First-principles data

According to r2SCAN, HgSe (space group P3221) (+1.6% uniaxial strain along [1-100]) has a volume of 28.1 Å³ per atom. Experimentally, unstrained HgSe (F-43m) has a volume of 28.07 Å³/atom (diffraction).